Computed values

In experiments on NbSe2 (P-6m2), the volume is 21.56 Å³/atom (diffraction). 1T-NbSe2 (space group P-3m1) was studied in r²SCAN+D3(BJ), where its volume per atom equals 21.8 Å3/atom.

Ba2RuNbO6 (space group No. 225) was studied in PBEsol, where its volume per atom equals 13.0 Å3/atom.

Within HSE06, Sc8FeRuCo2 (space group P21212) (2 + 2 superlattice) is found to have a volume per atom of 18.9 Å3/atom.

Ta2Si3 (space group C2/m) was studied in r2SCAN, where its volume per atom equals 15.0 Å3/atom.